First-principles data

Within r2SCAN meta-GGA, rhombohedral Be$_{3}$CdHg$_{3}$S$_{7}$ in R3m (+0.5% strain applied along the [0001] axis) is found to have a m$_{e}$* of 0.15 m_0.
Within r2SCAN meta-GGA, CoCrRhSe4 in Cm (spins up-up-down) (remark: doubtful) is found to have an energy relative to the ferromagnetically initialized state of 87.10 meV per Cr atom.
rhombohedral In$_{2}$B$_{3}$NSb$_{4}$ in R3m was studied in MACE-MPA-0 (machine-learned potential), where its enthalpy of formation equals 0.45 eV/atom.
rhombohedral Co$_{3}$Ni$_{2}$AgIn$_{2}$ in R3m was studied in r2SCAN+rVV10, where its magnetization M equals 0.78 μ_B/atom.
Mg3CdS4 in P-43m was studied in DFT (PBEsol), where its enthalpy of formation equals -1.22 eV/atom.
trigonal Ta$_{4}$V$_{6}$SnSi in P$\bar{3}$m1 was studied in DFT (PBEsol), where its DOS within ~0.4 eV of E$_{F}$ equals 1.021 states/eV per atom.
N-Nb2O5 in C2/m (-1.2% biaxial strain in the (001) plane) was studied in DFT (PBEsol), where its average volume per atom equals 13.8 Å3/atom. In the lab, unstrained Nb2O5 (C2/c) shows a volume of 11.91 Å³/atom (diffraction).
cubic Mg$_{2}$NiCu in Fm$\bar{3}$m was studied in DFT-LDA, where its DOS within ~0.2 eV of E$_{F}$ equals 0.400 states/eV per atom, its mean Fermi velocity ⟨v$_{F}$⟩ equals 8.089 10⁵ m/s, its shear modulus (VRH average) equals 41.78 GPa, its E$_{Hill}$ equals 108.6 GPa, its single-crystal elastic constant C11 equals 113.3 GPa and its single-crystal elastic constant C12 equals 79.30 GPa.
In4GaB2N7 in Imm2 was studied in HSEsol, where its calculated smallest direct gap equals 1.263 eV.
triclinic C$_{7}$H$_{7}$NO$_{3}$S in P$\bar{1}$ was studied in r2SCAN+D3(BJ), where its lattice constant a equals 6.083 Å, its unit-cell parameter b equals 7.687 Å, its unit-cell edge length c equals 7.950 Å, its density ρ equals 1.663 g/cm^3, its average distance from each atom to its closest neighbor equals 1.181 Å and its shortest N nearest-neighbour distance equals 1.225 Å. Experimentally, it has a = 6.152, b = 7.855, c = 7.994 Å (single crystal, 120 K, single-crystal X-ray diffraction, on the paper's own axes).
Within rev-vdW-DF2, orthorhombic CdSe in Cmcm is found to have an enthalpy of formation of -0.38 eV/atom. In the lab, CdSe (α, P63mc) shows a formation enthalpy of -139 kJ/mol, or -0.7203 eV/atom (298.15 K, from vapour pressure at 813-1013 K, Knudsen effusion).
InAl2B2Sb4P in Imm2 was studied in optPBE-vdW, where its reciprocal of the direction-averaged inverse hole effective mass equals 0.161 m_0.
monoclinic benzene (C$_{6}$H$_{6}$) in P2$_{1}$/c was studied in rVV10, where its calculated energy gap equals 4.08 eV.
orthorhombic Mn$_{5}$Co$_{6}$Al in Cmmm was studied in r2SCAN meta-GGA, where its magnetization M equals 1.67 μ_B/atom.
Within MACE-MPA-0 (machine-learned potential), Al2Ni in Pnma is found to have an average volume per atom of 13.4 Å3/atom.
SiGe5 in P21/m was studied in GFN1-xTB (tight binding), where its Debye temperature from elastic constants equals 321.6 K.
triclinic La$_{4}$Pd$_{3}$Rh in P$\bar{1}$ was studied in HSE06 hybrid DFT, where its calculated energy gap equals 0.00 eV.
orthorhombic Cr$_{2}$C in Pnnm was studied in DFT (PBEsol), where its enthalpy of formation equals -0.18 eV/atom.
tetragonal PbGeSi$_{4}$N$_{8}$ in I$\bar{4}$ was studied in r2SCAN meta-GGA, where its reciprocal of the direction-averaged inverse hole effective mass equals 1.471 m_0.
Hf3Ge2 in P4/mbm (at 10 GPa) was studied in HSE06 hybrid DFT, where its calculated energy gap equals 0.00 eV. In experiments on Hf3Ge2 (P4/mbm) at ambient pressure, the band gap is 0 eV (metallic, no gap).
monoclinic TiPt$_{2}$Se$_{6}$ in C2/m was studied in r2SCAN+rVV10, where its Ti-site bond length averaged over the 6 nearest neighbours equals 2.571 Å.
Within DFT (PBEsol), orthorhombic V$_{2}$Al$_{5}$Fe in Cmmm is found to have a longest Al–X distance (X = first-shell neighbor) of 2.760 Å.
Ti2Ag in I4/mmm (-2.25% uniaxial strain along [001], other dimensions held) was studied in r2SCAN meta-GGA, where its average distance from each atom to its closest neighbor equals 2.805 Å, its shortest Ti nearest-neighbour distance equals 2.772 Å and its longest Ti–X distance (X = first-shell neighbor) equals 2.942 Å.
tetragonal CsCd$_{4}$Bi$_{3}$ in P4/mmm was studied in r2SCAN-L, where its 589 nm reflectivity equals 50.93 %, its real refractive index (589 nm) equals 3.909, its extinction coefficient at 589 nm equals 2.787, its real refractive index (193 nm) equals 0.564 and its extinction coefficient at 193 nm equals 1.568.
orthorhombic SrCa$_{2}$TeN$_{4}$ in Pmn2$_{1}$ was studied in vdW-DF2, where its m$_{e}$* equals 0.39 m_0.
monoclinic Sn$_{5}$S$_{2}$SeTe$_{2}$ in C2/m (with the lattice vectors of Pb$_{5}$S$_{2}$SeTe$_{2}$) was studied in DFT (PBEsol), where its calculated energy gap equals 0.00 eV.
Within PBEsol0, monoclinic Cs$_{4}$MgCdSn$_{2}$ in C2/m is found to have a calculated smallest direct gap of 1.319 eV.
Within r2SCAN meta-GGA, trigonal CsCrTeO$_{6}$ in P312 (at p = 5 GPa) is found to have an average volume per atom of 15.5 Å3/atom.
Within r2SCAN meta-GGA, In3AlSb4 in Amm2 is found to have a calculated smallest direct gap of 0.435 eV.
cubic VMnFeGa in F$\bar{4}$3m (+3.6% strain applied along the [111] axis) was studied in r2SCAN meta-GGA (remark: doubtful), where its DOS within ~0.2 eV of E$_{F}$ equals 0.709 states/eV per atom, its mean Fermi velocity ⟨v$_{F}$⟩ equals 2.414 10⁵ m/s, its degree of spin polarisation around E$_{F}$ equals -24.56 %, its max. atomic spin moment m$_{s}$ equals 3.563 μB, its orbital moment of the most magnetic element equals 0.014 μB and its E$_{strain}$ equals 11.34 meV atom⁻¹.
tetragonal HfZr$_{2}$NbO$_{8}$ in I4/mmm was studied in DFT (PBEsol), where its enthalpy of formation equals -3.26 eV/atom.
Within DFT (PBEsol), trigonal AgLi$_{2}$IrH$_{6}$ in P$\bar{3}$m1 (-1% isotropic strain within the (0001) plane) is found to have a calculated energy gap of 1.54 eV.